Within r²SCAN, orthorhombic Y₄GeBiSe₂ (Imma) (external pressure of 1 GPa) is found to have a unit-cell edge length a of 8.371 angstrom, a cell parameter along the b axis of 8.401 angstrom, a lattice constant c of 11.87 angstrom, a density of 6.329 g/cc, an average nearest-neighbour interatomic distance of 2.924 angstrom and a shortest Se–neighbor distance in the first coordination shell of 2.912 angstrom.

Within GGA-PBEsol, TiCr2AlC2 (P63/mmc) (+1% uniaxial strain along [0001]) is found to have a unit-cell edge length a of 2.873 angstrom, a lattice constant c of 17.85 angstrom, a density of 5.279 g/cc, an average nearest-neighbour interatomic distance of 2.100 angstrom, a shortest C–neighbor distance in the first coordination shell of 1.946 angstrom and a maximum distance from C to its first-shell neighbors of 2.128 angstrom. In the lab, unstrained TiCr2AlC2 (P63/mmc) shows a density of 5.04 g/cm³ (ceramic). In the lab, unstrained TiCr2AlC2 (P63/mmc) shows a = 2.926, c = 17.867 Å (295 K, powder X-ray diffraction).

HfFe3PtNi (Pmm2) (at 2.5 GPa) was studied in GGA-PBEsol, where its unit-cell edge length a equals 2.735 angstrom, its cell parameter along the b axis equals 3.521 angstrom, its lattice constant c equals 8.139 angstrom, its density equals 12.71 g/cc, its average nearest-neighbour interatomic distance equals 2.515 angstrom and its mean distance between the hafnium site and the 12 closest atoms equals 2.724 angstrom.

rhombohedral Pd₆Te (R3̄m) was studied in r²SCAN, where its unit-cell edge length a equals 4.492 angstrom, its lattice constant c equals 19.17 angstrom, its density equals 11.39 g/cc and its average nearest-neighbour interatomic distance equals 2.671 angstrom.

Within r2SCAN+D3(BJ), stibnite (diantimony trisulfide) (+0.75% uniaxial deformation along [001]) is found to have a unit-cell edge length a of 11.41 angstrom, a cell parameter along the b axis of 3.829 angstrom, a lattice constant c of 11.24 angstrom, a density of 4.594 g/cc, an average nearest-neighbour interatomic distance of 2.504 angstrom and a shortest Sb–neighbor distance in the first coordination shell of 2.467 angstrom. In experiments on Sb2S3 (Pnma), a = 11.32, b = 3.833, c = 11.233 Å (diffraction, on the paper's own axes). In experiments on unstrained Sb2S3 (stibnite, Pnma), the density is 4.5 g/cm³ (printed as specific gravity).

zinc metasilicate ilmenite was studied in HSE, where its unit-cell edge length a equals 4.749 angstrom, its lattice constant c equals 13.83 angstrom, its density equals 5.218 g/cc, its average nearest-neighbour interatomic distance equals 1.812 angstrom, its shortest Si–neighbor distance in the first coordination shell equals 1.770 angstrom and its maximum distance from Si to its first-shell neighbors equals 1.807 angstrom. Experiment gives it a = 4.746, c = 13.757 Å (ilmenite) and a density of 5.253 g/cm³ (ilmenite, X-ray density, powder X-ray diffraction).

Within r²SCAN, tetragonal SnHg₂S₂Te (I4/mmm) (external pressure of 1.5 GPa) is found to have a unit-cell edge length a of 4.232 angstrom, a lattice constant c of 16.37 angstrom, a density of 8.060 g/cc, an average nearest-neighbour interatomic distance of 2.646 angstrom, a shortest Sn–neighbor distance in the first coordination shell of 2.735 angstrom and a maximum distance from Sn to its first-shell neighbors of 2.992 angstrom.

Within GGA-PBEsol, rhombohedral Al₄AgCo₂ (R3̄m) (ISPIN = 1) is found to have a unit-cell edge length a of 2.780 angstrom, a lattice constant c of 43.02 angstrom, a density of 5.771 g/cc and an average nearest-neighbour interatomic distance of 2.474 angstrom.

trigonal PtSn₂S₃Se₃ (P3m1) (ε_biax = -0.8% in the (0001) plane) was studied in HSE06+D3, where its unit-cell edge length a equals 3.657 angstrom, its lattice constant c equals 17.90 angstrom, its density equals 6.131 g/cc, its average nearest-neighbour interatomic distance equals 2.540 angstrom, its shortest Se–neighbor distance in the first coordination shell equals 2.475 angstrom and its maximum distance from Se to its first-shell neighbors equals 2.656 angstrom.

Within r²SCAN, trigonal Sn₂Zn₂SrBa (P3̄m1) (ε_biax = -0.8% in the (0001) plane) is found to have a unit-cell edge length a of 4.618 angstrom, a lattice constant c of 9.626 angstrom, a density of 5.540 g/cc, an average nearest-neighbour interatomic distance of 2.969 angstrom, a shortest Zn–neighbor distance in the first coordination shell of 2.667 angstrom and a maximum distance from Zn to its first-shell neighbors of 2.667 angstrom.

trigonal W₅Ta₄ (P3̄m1) was studied in r²SCAN, where its unit-cell edge length a equals 4.551 angstrom, its lattice constant c equals 8.366 angstrom, its density equals 18.18 g/cc and its average nearest-neighbour interatomic distance equals 2.739 angstrom.

TiSiC2 (R3m) (R3m order with 50% unlike pairs) was studied in r²SCAN, where its unit-cell edge length a equals 3.184 angstrom, its lattice constant c equals 32.06 angstrom, its density equals 3.540 g/cc and its average nearest-neighbour interatomic distance equals 1.930 angstrom.

Within r²SCAN, KLaTi2O6 (C2/m) is found to have a unit-cell edge length a of 11.40 angstrom, a cell parameter along the b axis of 5.418 angstrom, a lattice constant c of 5.901 angstrom, a density of 3.627 g/cc, an average nearest-neighbour interatomic distance of 1.986 angstrom and a β (conventional cell) of 111.8 deg.

α-molybdenum diboride (P6/mmm) (ε_biax = -3% in the (112̄0) plane) was studied in r²SCAN, where its unit-cell edge length a equals 2.965 angstrom, its lattice constant c equals 3.225 angstrom, its density equals 7.763 g/cc, its average nearest-neighbour interatomic distance equals 1.911 angstrom, its shortest Mo–neighbor distance in the first coordination shell equals 2.332 angstrom and its maximum distance from Mo to its first-shell neighbors equals 2.385 angstrom. Experimentally, unstrained MoB2 (AlB2 type, P6/mmm) has a density of 7780 kg/m³, or 7.78 g/cm³. Experimentally, unstrained MoB2 (C32, P6/mmm) has a = 3.04, c = 3.07 Å.

tetragonal CoLaGeN (P4/nmm) was studied in r²SCAN, where its unit-cell edge length a equals 3.854 angstrom, its lattice constant c equals 8.532 angstrom, its density equals 7.454 g/cc and its average nearest-neighbour interatomic distance equals 2.148 angstrom.

Within r²SCAN, tetragonal Al₄PtSc₂Ge₂ (I4/mmm) is found to have a unit-cell edge length a of 4.129 angstrom, a lattice constant c of 18.89 angstrom, a density of 5.549 g/cc and an average nearest-neighbour interatomic distance of 2.594 angstrom.